With DFT (PBEsol), we obtain for a (110) film of TiPt (about 8 Å thick, with Pd for the outermost Pt) a mean distance to the nearest neighbour of 2.550 Å, a height between the outermost atoms of 6.903 Å and a distance from a replaced site to the nearest atom of the rest of the film of 2.506 Å.
Calculations on the NbP2 (010) surface (C2/m, #12) (slab thickness = 8.1 Å) with HSE06 hybrid DFT (remark: doubtful) yield a work function of 4.5 eV.
With r2SCAN meta-GGA, we obtain for a Li atom occupying a Ni lattice site in RhCoNiAl (I-4m2, #119) (1 of 8 replaced) (remark: doubtful: the cell's symmetry or starting geometry may have kept it from a lower structure) a lattice constant a of 4.098 Å, a lattice constant c of 5.791 Å, a mean distance from the doped site to its 12 nearest neighbours of 2.655 Å and a change in volume per atom of -0.850 %.
With WC, we obtain for the (110) surface of MgZrPdZn (F-43m) (4.6 Å film) (remark: doubtful: it includes the strain energy of another functional's geometry) a surface energy of 1.7 J/m².
Calculations on a neutral Bi vacancy (4-fold site) in KMg4Bi3 (P4/mmm, #123) (supercell size: 32 atoms, reference: pure elements) with AM05 (remark: doubtful: it includes the strain energy of another functional's geometry) yield a formation energy of 2.0 eV.
Calculations on a neutral N-on-C antisite in Mn2FeC6N6 (P-31m, #162) (periodic cell with 30 atoms) with r2SCAN meta-GGA yield a net spin moment of the cell of 1 μB and a largest spin moment on one atom of 4.432 μB.
With r²SCANh, we obtain for CdZnSe2 (R3m, #160) a theoretical widest gap near the Fermi level of 1.740 eV and a theoretical gap between filled and empty levels of 1.740 eV. In the lab, CdZnSe2 (alloy, F-43m) shows a band gap of 2.1 eV (experimental value quoted from Adachi's 2009 compilation).
With HSE06 hybrid DFT, we obtain for a Hg atom occupying a Ga lattice site (12-fold site) in Y7Ga3N2 (P2/m, #10) (1 of 6 replaced) a substitution energy of 0.1 eV.